Task: estimate the PBEsol result for InCrV2O8 [C2/m] (-2% biaxial strain in the (001) plane).
Answer: maximum spin magnetic moment on a single atom 2.625 μ_B, strain-induced change in total energy 6.548 meV atom⁻¹ and average in-plane normal stress (+ tensile, − compressive) -3.935 GPa

Q: What does PBE give for CuCo2O4 spinel (+1.6% biaxial strain in the (001) plane, other dimensions held)?
A: The maximum spin magnetic moment on a single atom is 0.262 μ_B, the strain-induced change in total energy is 5.795 meV atom⁻¹ and the average in-plane normal stress (+ tensile, − compressive) is 6.227 GPa.

Q: What does PBE+U give for Cs2MnNiF6 [R3m]?
A: The maximum spin magnetic moment on a single atom is 4.670 μ_B.

Task: estimate the LDA result for LaGdO2Se [P3m1] (on the lattice of LaGdO2S).
Answer: maximum spin magnetic moment on a single atom 6.872 μ_B

Task: estimate the HSE06 result for La2FeTiO6 [Fm-3m].
Answer: maximum spin magnetic moment on a single atom 3.726 μ_B

Q: What does MS2 give for CaFe2O4 [I41/amd]?
A: The maximum spin magnetic moment on a single atom is 1.039 μ_B.
Experiment gives CaFe2O4 (Pnma) an ordered moment of 4 μB (for Fe, 4.2 K).

Q: What does HSE06 give for MgCo2O3 [P3m1]?
A: The maximum spin magnetic moment on a single atom is 2.661 μ_B.

Task: estimate the SCAN result for rutile MnF2 (remark: not the ground state).
Answer: maximum spin magnetic moment on a single atom 4.535 μ_B
In experiments on it, the ordered moment is 4.98 μB (rutile, for Mn, extrapolated to 0 K).

Q: What does PBE give for hexagonal Gd2O3?
A: The maximum spin magnetic moment on a single atom is 6.882 μ_B.

Task: estimate the PBEsol result for NaCrSe2 [R-3m] (+1.5% uniaxial strain along [1-100]).
Answer: maximum spin magnetic moment on a single atom 2.802 μ_B, strain-induced change in total energy 1.153 meV atom⁻¹ and uniaxial stress σ (positive in tension) 1.342 GPa
When unstrained NaCrSe2 (R-3m) is measured, the ordered moment is 2.36 μB (for Cr, powder neutron diffraction).

Q: What does PBE+U give for NaV2F7 [Cmmm]?
A: The maximum spin magnetic moment on a single atom is 1.900 μ_B.

Task: estimate the PBE result for LaFe2NiIn6 [Pmmn].
Answer: maximum spin magnetic moment on a single atom 2.290 μ_B

Q: What does AM05 give for Cs2LiFeF6 [P-3m1] (on the lattice of Rb2LiFeF6)?
A: The maximum spin magnetic moment on a single atom is 4.103 μ_B.

Task: estimate the PBE result for MnNbO4 [Cmmm] (remark: not the ground state).
Answer: maximum spin magnetic moment on a single atom 3.799 μ_B

Q: What does LDA give for Ni3Cu4 [C2/m] (+1.5% uniaxial strain along [010])?
A: The maximum spin magnetic moment on a single atom is 0.000 μ_B.

Task: estimate the PBE+U result for Gd2HfCu9 [R-3m].
Answer: maximum spin magnetic moment on a single atom 6.930 μ_B

Q: What does LDA give for CdMnS2 [Cm] (+1.2% uniaxial strain along [100])?
A: The maximum spin magnetic moment on a single atom is 4.416 μ_B, the strain-induced change in total energy is 0.497 meV atom⁻¹ and the uniaxial stress σ (positive in tension) is 0.629 GPa.

Task: estimate the WC result for EuTe [Fm-3m].
Answer: maximum spin magnetic moment on a single atom 7.031 μ_B
Experimentally, EuTe (Fm-3m) has an ordered moment of 6.94 μB (NaCl type, for Eu, extrapolated to 0 K).

Task: estimate the PBE+U result for Ag2FeF4 [P4122].
Answer: maximum spin magnetic moment on a single atom 3.780 μ_B

Q: What does SCAN give for NaCoZr2Cl11 [C2/m]?
A: The maximum spin magnetic moment on a single atom is 2.593 μ_B.

Task: estimate the PBE+U result for Cu4SbCo3O8 [R-3m].
Answer: maximum spin magnetic moment on a single atom 2.660 μ_B

Q: What does PBE give for IrCuF8 [Imm2] (-0.75% uniaxial strain along [100])?
A: The maximum spin magnetic moment on a single atom is 1.182 μ_B.

Q: What does PBE give for NbTi3O8 [C2/m] (+2.4% uniaxial strain along [100], other dimensions held)?
A: The maximum spin magnetic moment on a single atom is 0.118 μ_B, the strain-induced change in total energy is 4.825 meV atom⁻¹ and the uniaxial stress σ (positive in tension) is 5.994 GPa.

Task: estimate the r2SCAN+rVV10 result for Re2O4Cl5 [P1] (-0.75% biaxial strain in the (001) plane).
Answer: maximum spin magnetic moment on a single atom 0.781 μ_B, strain-induced change in total energy 0.374 meV atom⁻¹ and average in-plane normal stress (+ tensile, − compressive) -0.186 GPa

Task: estimate the PBE result for NiW3 [Fm-3m] (on the lattice of TaW3).
Answer: maximum spin magnetic moment on a single atom 0.000 μ_B

Task: estimate the PBE+U result for FeMn2ReO6 [P21/c].
Answer: maximum spin magnetic moment on a single atom 4.590 μ_B
Measurements on FeMn2ReO6 (P21/c) find an ordered moment of 4.86 μB (for Fe, 1.5 K, neutron powder diffraction).

Q: What does r2SCAN+rVV10 give for HFeO2 [C2/c]?
A: The maximum spin magnetic moment on a single atom is 3.992 μ_B.
As measured, HFeO2 (α (goethite), Pnma) has an ordered moment of 4 μB (for Fe).

Task: estimate the PBE+U result for Mn4NiO5 [Amm2].
Answer: maximum spin magnetic moment on a single atom 4.600 μ_B

Task: estimate the PBE+U result for RbGdHgSe3 [Cmcm].
Answer: maximum spin magnetic moment on a single atom 6.870 μ_B

Q: What does HSE06 give for a two-dimensional (2D) nanosheet of CrTe2 (remark: not the ground state)?
A: The maximum spin magnetic moment on a single atom is 3.291 μ_B.

Task: estimate the PBEsol result for EuCdZnP2 [P3m1] (+3% biaxial strain in the (11-20) plane, other dimensions held).
Answer: maximum spin magnetic moment on a single atom 6.572 μ_B, strain-induced change in total energy 16.55 meV atom⁻¹ and average in-plane normal stress (+ tensile, − compressive) 4.149 GPa

Q: What does PBE give for MnFePd [I4mm] (+2.4% shear strain between [001] and [100]) (remark: doubtful: differences from other cells or methods may come from unequal k-meshes, smearings or other settings)?
A: The maximum spin magnetic moment on a single atom is 2.551 μ_B.